Simulation summary

formula & symmetry & system & theory & remark & result & measured \\
\hline
Heusler MnCo₂Si & - & - & DFT (PBEsol) & - & a-axis length 5.560 Å; mass density 7.764 g cm⁻³; mean distance to the closest neighbouring atom 2.407 Å; shortest Mn–neighbor distance in the first coordination shell 2.407 Å; longest Mn bond length in the first coordination shell 2.407 Å & a = 5.659 Å (single crystal, 298 K, single-crystal X-ray diffraction) \\
orthorhombic HgBrI & No. 36 & - & rev-vdW-DF2 & - & median optical transition energy E_med 4.960 eV & - \\
monoclinic C₆N₄ (tetracyanoethylene) & No. 14 & - & r2SCAN+D3(BJ) & - & volume per atom 15 Å³ per atom & - \\
rhombohedral YFeO₃ (yttrium orthoferrite) & No. 167 & - & DFT (PBEsol) & doubtful & formation energy -2.5 eV per atom & - \\
triclinic Ca₂LaRuO₆ & No. 2 & - & HSE06 hybrid DFT & doubtful & theoretical band gap 2.2 eV & - \\
orthorhombic Pb₅S₃Se₂ & No. 71 & - & PET-MAD-S 1.6 (machine-learned potential) & without LO-TO splitting & top zone-centre optical mode 209 cm⁻¹ & - \\
hexagonal Y₃PdIn₅ & No. 189 & -0.75% strain applied along the [11̄00] axis & HSE06 hybrid DFT & - & DOS within ~0.2 eV of EF 0.244 states/eV per atom; ΔE vs. the undeformed cell 0.430 meV per atom; longitudinal stress in uniaxial tension (+) or compression (−) -0.816 GPa & - \\
trigonal Fe₉Al₂In & No. 164 & - & HSE06 hybrid DFT & - & total magnetic moment per atom 2.1 μB/atom & - \\
Te & Pm-3m & - & HSE03 & - & DOS within ~0.2 eV of EF 0.542 states/eV per atom; average vF 16.36 10⁵ m/s & - \\
A15 Mo3Al & Pm-3n & +2% uniaxial strain along [111] & MACE-MPA-0 (machine-learned potential) & - & volume per atom 15 Å³ per atom & - \\
tetragonal Co₅Cu₄ & No. 139 & - & PET-OMat-S (machine-learned potential) & without LO-TO splitting & top zone-centre optical mode 250 cm⁻¹ & - \\
tetragonal Na₂Bi₂O₂SSe & No. 99 & - & SevenNet-l3i5+D3(BJ) (machine-learned potential) & - & compression modulus 74 GPa & - \\
orthorhombic Ga₄Al₄P₅As₃ & No. 25 & at a pressure of 4 GPa & PBEsol+D3(BJ) & - & volume per atom 20 Å³ per atom & - \\
TiNbCo2Cu & Pmc21 & - & HISS & - & theoretical band gap 0.0 eV & - \\
rhombohedral Cu₂TeI₆ & No. 148 & - & PET-MAD-S 1.6+D3(BJ) (machine-learned potential) & - & formation energy -0.4 eV per atom & - \\
anti-CdCl2-type cesium oxide & - & (0001) biaxial strain, ε = +3% & DFT (PBEsol) & - & a-axis length 4.249 Å; mass density 4.458 g cm⁻³; mean distance to the closest neighbouring atom 2.854 Å; shortest O–neighbor distance in the first coordination shell 2.854 Å; longest O bond length in the first coordination shell 2.854 Å & unstrained Cs2O (anti-CdCl2 type, R-3m): a = 4.256, c = 18.99 Å (single crystal, single-crystal X-ray diffraction); unstrained Cs2O (hexagonal, R-3m): density = 4.65 g/cm³ (298 K) \\
hexagonal MnCo₃ & No. 194 & - & GAM & - & volume per atom 12 Å³ per atom & - \\
Fe2Co7Pd3 & Cm & - & EAM (force field) & without LO-TO splitting & top zone-centre optical mode 285 cm⁻¹ & - \\
tetragonal WC (tungsten carbide) & No. 129 & - & DFT-LDA & doubtful: it includes the strain energy of another functional's geometry & formation energy 0.2 eV per atom & WC (hexagonal, P-6m2): formation enthalpy = -38.1 kJ/mol (298 K, error above 10%) \\
WMoN2 & P-6m2 & on the lattice of NbMoN2 & r2SCAN meta-GGA & doubtful: the result may have an error that comes from the set-up or the analysis & C11 566.9 GPa; C12 161.7 GPa; C13 220.3 GPa; C33 646.4 GPa & - \\
rhombohedral AsSbSeTe₂ & No. 160 & - & r2SCAN+D3(BJ) & - & mass density 6.212 g cm⁻³; mean distance to the closest neighbouring atom 2.869 Å; a-axis length 4.075 Å; unit cell dimension c 59.19 Å; mean As-site bond distance (CN = 6) 2.838 Å & - \\
tetragonal Sc₅Pt₄Mg & No. 123 & - & MACE-MPA-0 (machine-learned potential) & - & C44 48.42 GPa; polycrystalline Poisson's ratio ν (Hill average) 0.328; isotropic aggregate VP 3.784 km s⁻¹; polycrystalline transverse sound velocity 1.913 km s⁻¹; Debye temperature from elastic constants 239.8 K & - \\
hexagonal SrGa₂ (strontium digallide) & No. 191 & +1.5% strain applied along the [11̄00] axis & DFT (PBEsol) & - & lowest zone-center optical phonon frequency (negative if imaginary) 75.16 cm⁻¹ & - \\
trigonal Hf₂Zr₂NbS₁₀ & No. 156 & (0001) biaxial strain, ε = -0.5% & HSE06+D3(BJ) & - & theoretical band gap 0.0 eV & - \\